Simulation summary

GLLB-SC predicts that SiO2 in C2/c (-1.5% uniaxial strain along [100]) has a computed smallest direct gap of 10.16 eV. Experimentally, unstrained SiO2 (P42/mnm) has an optical gap of 8.75 eV (single crystal, 290 K, optical absorption threshold).
PBEsol gives monoclinic In3N6Sc2Y in C2/m (+1.5% biaxial (010) strain at constant perpendicular cell length) a computed smallest direct gap of 1.905 eV.
PBE0 gives tetragonal HfO2 in P42/nmc a computed smallest direct gap of 7.178 eV. Experimentally, HfO2 (monoclinic, P21/c) has a smallest direct gap of 5.61 eV (powder, 300 K, diffuse reflectance).
HSE03 gives rhombohedral Si4Sn in R-3m (remark: doubtful: the step to a band edge, which was taken from another method's bands, may not hold here) a computed smallest direct gap of 0.708 eV.
HSE06 gives tetragonal O6PbSrTi2 in P4/mmm (12 GPa) a computed smallest direct gap of 3.345 eV.
GFN1-xTB (tight binding) gives trigonal SSe7W4 in P3m1 (uniaxial [11-20] strain of -1%) a computed smallest direct gap of 1.450 eV.
r²SCAN+D3(BJ) predicts that rhombohedral C5GeSi4 in R3m (lattice parameters set to SnSi4C5 values) has a computed smallest direct gap of 3.648 eV.
PBEsol gives Ba2SnTiO6 in Amm2 (+1.5% uniaxial strain along [010]) a computed smallest direct gap of 2.552 eV.
B3LYP predicts that orthorhombic AlGaInSb3 in Imm2 ((100) biaxial strain, ε = -1%) has a computed smallest direct gap of 1.228 eV.
PBEsol predicts that monoclinic InN2Y in C2/m (uniaxial [100] strain of +1%) has a computed smallest direct gap of 0.585 eV.
r2SCAN gives YSc2GaN4 in I4/mmm a computed smallest direct gap of 0.900 eV.
LDA gives hexagonal MoSe2Te2W in P-6m2 a computed smallest direct gap of 0.390 eV.
GW (G0W0 from PBE) predicts that cubic Mg4SSe3 in Pm-3m has a computed smallest direct gap of 2.974 eV.
r²SCAN+rVV10 gives trigonal AlGa4InN6 in P3m1 a computed smallest direct gap of 1.086 eV.
LDA gives Ga8Se5S3 in Cm (-3.6% biaxial strain in the (100) plane, other dimensions held) a computed smallest direct gap of 1.428 eV.
PBE0 predicts that cubic Si7Sn in P-43m ((001) biaxial strain, ε = -0.5%) has a computed smallest direct gap of 1.507 eV.